AlKO2 [P63/mmc]; HSE06; calculated minimum direct band gap: 6.399 eV
SiO2 [C2221], at 6 GPa; HSE06; calculated minimum direct band gap: 7.836 eV [experiment: SiO2 (P42/mnm) at ambient pressure: optical gap 8.75 eV (single crystal, 290 K, optical absorption threshold)]
chalcopyrite InAgSe2; HSE06; calculated minimum direct band gap: 0.960 eV [experiment: band gap 1.25 eV (chalcopyrite)]
TiTeHI [R3m], on the lattice of TiSeHI; LDA; calculated minimum direct band gap: 1.335 eV
ordered CdS0.5Se0.5 [Pmn21]; LAK; calculated minimum direct band gap: 1.522 eV
FrLaO2 [P63/mmc]; HSE06; calculated minimum direct band gap: 4.132 eV; G_VRH: 29.73 GPa; E_VRH: 78.07 GPa; elastic modulus C11: 153.5 GPa; elastic modulus C12: 57.58 GPa; elastic modulus C13: 29.00 GPa
orthorhombic Sb2Se3, -2% strain applied along the [001] axis; HSE06+D3; calculated minimum direct band gap: 1.335 eV; strain energy per atom: 1.159 meV atom⁻¹; σ (uniaxial, tension positive): -0.665 GPa [experiment: unstrained Sb2Se3 (Pnma): smallest direct gap 1.22 eV]
Ba2H2O2ClBr [P3m1], with the lattice vectors of Sr2H2O2ClBr; AM05; calculated minimum direct band gap: 4.971 eV
LaZrBiO6 [P312], on the lattice of LaZrSbO6; DD-RSH-CAM; calculated minimum direct band gap: 5.056 eV
AgSr2O2Cl [R-3m]; HSE06; calculated minimum direct band gap: 4.446 eV
ZnMgSeS [P1]; HISS; calculated minimum direct band gap: 3.433 eV
Sn2PtS3Se3 [P3m1], at 2 GPa; GW (G₀W₀@HSE06); calculated minimum direct band gap: 1.855 eV